Ho6FeSb2 (P-62m): calculated and measured properties

Volume
- lab: 26.04 Å³/atom (diffraction)
- calculated, r²SCAN+rVV10: 26.12 Å³/atom
- calculated, DFT-r2SCAN: 26.55 Å³/atom

Density
- lab: 8.928 g/cm³ (Fe2P type, powder, directly measured, not X-ray density)
- lab: 9.019 g/cm³ (Fe2P type, X-ray density, powder XRD Rietveld)
- calculated, DFT-r2SCAN: 8.96 g/cm³
- calculated, r²SCAN+rVV10: 9.1 g/cm³